Q: What does CHGNet 0.3.0 (machine-learned potential) give for 14H-carborundum?
A: The volume per atom is 10.5 Å3/atom.
In experiments on SiC (P3m1), the volume is 10.35 Å³/atom (diffraction).

Q: What does r2SCAN give for Hg2Pt (space group P4/mmm)?
A: The cell parameter a is 4.787 Å, the unit-cell edge length c is 2.956 Å, the crystal density is 14.62 g/cm3, the mean nearest-neighbor separation is 2.813 Å, the distance from platinum to the closest atom in its first coordination shell is 2.813 Å and the maximum first-shell bond length around platinum is 2.956 Å.
As measured, it has a = 4.687, c = 2.913 Å (diffraction) and a density of 15.6 g/cm³ (Hg2Pt type, tetragonal, calculated from lattice parameters).